Calculated properties

Formula & Space group & System & expt. & Functional & Volume [Å³ per atom] \\
\hline
gamma TiAl & - & under biaxial strain of -3% in the (001) plane & - & GGA-PBEsol & 15.3 \\
delta-TiN & - & under an applied pressure of 3 GPa & TiN (Fm-3m) at ambient pressure: volume 9.49 Å³/atom (diffraction) & r²SCAN & 9.4 \\
sphalerite ZnSe & - & - & volume 22.55 Å³/atom (diffraction) & GGA-PBE & 23.6 \\
KBrF$_{4}$ & I4/mcm & - & volume 17.63 Å³/atom (diffraction) & PET-OMAD-S (machine-learned potential) & 17.8 \\
L12 YAl$_{3}$ & Pm$\bar{3}$m & - & - & PET-MAD-S 1.6 (machine-learned potential) & 19.2 \\
potassium indium selenide (KInSe$_{2}$) & I4/mcm & - & KInSe2 (C2/c): volume 31.17 Å³/atom (diffraction) & PET-OMAD-S (machine-learned potential) & 27.6 \\
potassium lithium telluride (KLiTe) & P4/nmm & +1% uniaxial strain parallel to [001] & unstrained KLiTe (P4/nmm): volume 30.12 Å³/atom (diffraction) & LDA & 27.7 \\
rock-salt PbSe & Fm-3m & +3.6% uniaxial strain along [001] & unstrained PbSe (Fm-3m): volume 28.45 Å³/atom (120 K, diffraction) & PET-OMat-S (machine-learned potential) & 30.9 \\
tetragonal LiBO$_{2}$ & - & under biaxial strain of -0.75% in the (001) plane & unstrained LiBO2 (P21/c): volume 9.26 Å³/atom (diffraction) & GGA-PBEsol & 7.1 \\
NbMoGe4 & P4/mmm & - & - & WC & 15.5 \\
NaTl-type LiCd & - & - & - & GGA-PBEsol & 18.0 \\
titanium aluminum carbide (Ti$_{3}$AlC) & Pm$\bar{3}$m & - & - & LDA & 13.8 \\
hexagonal CdSe & - & under an applied pressure of 3 GPa & CdSe (P63mc) at ambient pressure: volume 28.05 Å³/atom (diffraction) & Stillinger-Weber (force field) & 26.3 \\
magnesium zinc oxide (MgZnO$_{2}$) & R$\bar{3}$m & -0.8% uniaxial strain parallel to [1$\bar{1}$00] & - & GGA-PBEsol & 9.5 \\
Al & Fm-3m & -2% uniaxial strain along [001] & unstrained Al (Fm-3m): volume 16.60 Å³/atom (diffraction) & PET-OMAD-S (machine-learned potential) & 16.1 \\
zinc-blende BeS & F-43m & - & - & GGA-PBEsol & 14.2 \\
antifluorite Na$_{2}$Se & - & under biaxial strain of +3% in the (001) plane & unstrained Na2Se (Fm-3m): volume 26.31 Å³/atom (diffraction) & r²SCAN+D3(BJ) & 26.4 \\
rock-salt HfN & Fm-3m & +0.8% uniaxial strain along [110] & unstrained HfN (Fm-3m): volume 11.53 Å³/atom (diffraction) & GGA-PBE & 11.7 \\
W & Im-3m & - & volume 15.85 Å³/atom (298 K, diffraction) & MS2 & 15.6 \\
TiAgIn2 & P3m1 & - & - & GGA-PBEsol & 20.2 \\
NiAs-type SnCu & P63/mmc & +2% uniaxial strain along [0001] & unstrained SnCu (P63/mmc): volume 19.33 Å³/atom (diffraction) & SevenNet-0 (machine-learned potential) & 19.5 \\
wurtzite CdTe & P63mc & - & CdTe (F-43m): volume 34.01 Å³/atom (diffraction) & Stillinger-Weber (force field) & 34.0 \\
sodium telluride (Na$_{2}$Te) & Fm$\bar{3}$m & - & volume 32.60 Å³/atom (diffraction) & r²SCAN & 32.2 \\
silver copper sulfide (AgCuS) & Cmcm & - & volume 18.00 Å³/atom (diffraction) & GGA-PBEsol & 17.6 \\
Pd-Rh compound PdRh & P4/mmm & - & - & GGA-PBEsol & 14.0 \\
Si$_{2}$N$_{2}$O & Cmc2$_{1}$ & under an applied pressure of 4 GPa & Si2N2O (Cmc21) at ambient pressure: volume 11.82 Å³/atom (diffraction) & GGA-PBEsol & 11.6 \\
alpha-Ta$_{2}$C & P$\bar{3}$m1 & under an applied pressure of 3 GPa & Ta2C (P-3m1) at ambient pressure: volume 13.77 Å³/atom (293 K, diffraction) & LDA & 13.2 \\
O3-NaCoO$_{2}$ & R$\bar{3}$m & - & - & PET-OMAD-S (machine-learned potential) & 9.3 \\
Cd2BeSe3 & I-4m2 & - & - & GGA-PBEsol & 24.0 \\
hafnium titanium niobium nitride (HfTiNbN$_{3}$) & I4mm & - & - & MACE-MPA-0 (machine-learned potential) & 10.9 \\
3R-CuAlO$_{2}$ & - & under biaxial strain of -2% in the (0001) plane & unstrained CuAlO2 (R-3m): volume 10.04 Å³/atom (diffraction) & GGA-PBEsol & 9.6 \\
Pd & Fm$\bar{3}$m & - & volume 14.75 Å³/atom (diffraction) & GGA-PBEsol & 14.5 \\